DFT results

## rhombohedral TiNa2TeO6 (#146), -2.4% biaxial strain parallel to (0001)
HSE06 results
remark: without LO-TO splitting
top zone-centre optical mode: 749 1/cm

## orthorhombic GaAlIr4Zr2Y2 (#21)
PBEsol results
formation energy: -0.77 eV/atom

## triclinic BiLa3Sc4O12 (#1)
PET-MAD-S 1.6 (machine-learned potential) results
V/N: 13.4 A^3/atom

## monoclinic BiSc2SbSe4Te2 (#8)
evGW0@PBEsol results
computed minimum direct band gap: 1.528 eV

## Sc4YAlN6 (Amm2)
PBEsol results
formation energy: -1.79 eV/atom

## tetragonal LiGaS2 (lithium gallium sulfide) (#115)
PET-MAD-S 1.6+D3(BJ) (machine-learned potential) results
VRH shear modulus G: 24.33 GPa
Hill-averaged Young's modulus: 63.08 GPa
C11: 114.2 GPa
C12: 13.47 GPa
C13: 35.12 GPa
C33: 71.83 GPa

## L12 Pt3Ti (#221), P = 8 GPa
HISS+SOC results
lowest ω_opt(Γ) (< 0 if imaginary): 116.7 1/cm

## trigonal Ga2Au2CaSr (#164), -0.75% strain applied along the [1-100] axis
HISS results
computed E_gap: 0.00 eV

## 4H-elemental silver (#194)
GFN1-xTB (tight binding) results
V/N: 18.9 A^3/atom
lab value: volume = 18.04 Å³/atom (diffraction)

## monoclinic Ga2In2AsP2Sb (#3)
r²SCAN results
unit cell dimension a: 5.877 Å
length of lattice vector b: 5.932 Å
cell parameter along the c axis: 5.890 Å
density: 5.077 g/cm^3
average nearest-neighbour interatomic distance: 2.492 Å
lattice angle β of the conventional cell: 90.25 deg

## Sc2ZrPdPt2 (C2/c), +2% biaxial strain in the (001) plane, other dimensions held
MS-PBEl results
density of states within about 0.4 eV of the Fermi energy: 0.509 states/eV per atom

## tetragonal GaInZrTi (#99)
AM05+SOC results
remark: doubtful: it includes the strain energy of another functional's geometry
formation energy: -0.42 eV/atom

## cubic HfMgF6 (#225)
HSE06 results
computed E_gap: 9.76 eV

## tetragonal Mo2Ti (#129)
LDA results
density of states within about 0.2 eV of the Fermi energy: 1.048 states/eV per atom

## hexagonal Rh2Mo (#194)
r2SCAN+rVV10 results
V/N: 14.5 A^3/atom

## trigonal Ga5InSb3As3 (#156)
r²SCAN results
lowest ω_opt(Γ) (< 0 if imaginary): 30.46 1/cm
mean phonon thermal conductivity κ_ph at a temperature of 300 K: 15.94 W/m-K
lattice thermal conductivity perpendicular to the c axis at 300 K: 18.25 W/m-K
isotopically pure lattice thermal conductivity κ_pure at 300 K, averaged over x, y and z: 16.18 W/m-K